formula & space group & case & functional & remark & mean atomic volume [Å³/atom] & lab value \\
\hline
rutile niobium dioxide & - & - & PET-OMat-S (machine-learned potential) & - & 12.3 & NbO2 (I41/a): volume = 11.69 Å³/atom (diffraction) \\
ordered TiGa0.5Al0.5 & P4/mmm & (001) biaxial strain, ε = +2.25% & PBEsol & - & 15.8 & - \\
Nb3HfSi4 & Pm & -1.2% strain applied along the [100] axis & PBE & - & 15.9 & - \\
NiCo3Si4 & R3 & -3% strain applied along the [1-100] axis & SevenNet-0 (machine-learned potential) & - & 10.9 & - \\
ordered AlP0.75Sb0.25 & R3m & +1% strain applied along the [0001] axis & PBE & - & 23.1 & - \\
PbSrAsI & Pmm2 & under 1.5 GPa & PBEsol & - & 41.7 & - \\
2H-tungsten diselenide & - & (0001) biaxial strain, ε = -1% & PET-OMat-S+D3(BJ) (machine-learned potential) & - & 19.7 & unstrained WSe2 (P63/mmc): volume = 20.26 Å³/atom (diffraction) \\
InAlP2 & P-4m2 & +1.6% uniaxial strain along [001] & LDA & - & 22.3 & - \\
SnZr4Hf3 & Pmm2 & +1.5% strain applied along the [001] axis & MACE-MPA-0 (machine-learned potential) & - & 22.8 & - \\
ordered MnS0.5Se0.5 & P3m1 & - & PBEsol & not the ground state & 22.9 & - \\
AlInO3 & R32 & - & PET-MAD-S 1.6 (machine-learned potential) & - & 10.5 & - \\
MoTaS2Te2 & P-6m2 & - & vdW-DF-cx & - & 21.5 & - \\
Al3Ga5P4As4 & Cm & - & r2SCAN & - & 21.6 & - \\
Cu3Ag2Au & Fmm2 & - & PBEsol & - & 15.3 & - \\
KTaO3 & Pnma & - & MACE-MPA-0 (machine-learned potential) & doubtful & 15.7 & KTaO3 (Pm-3m): volume = 12.69 Å³/atom (298 K, diffraction) \\
zirconium trisulfide & P21/m & - & rev-vdW-DF2 & - & 20.7 & - \\